In the lab, Sb (R-3m) shows a volume of 29.99 Å³/atom (78 K, diffraction).
Task: estimate the PET-OMat-S (machine-learned potential) result for rhombohedral Sb (space group R-3m).
Answer: volume 32.0 Å³/atom

Q: What does PBE give for TaWN2 (space group Pmm2) (+2% biaxial strain in the (010) plane)?
A: The volume is 10.9 Å³/atom.